Computed values

When Fe0.5Ni0.5 (alloy, Fm-3m) at ambient pressure is measured, the saturation moment per atom is 1.69 μB (experimental value quoted from Swartzendruber et al.).
Q: What does DFT-PBEsol give for L10 NiFe (at 6 GPa)?
A: The total magnetic moment per atom is 1.53 Bohr magnetons per atom.

Task: estimate the hybrid DFT (HSE06) result for Na2FeO4 [Cmcm] (-2.4% biaxial strain in the (001) plane, other dimensions held).
Answer: total magnetic moment per atom 0.29 Bohr magnetons per atom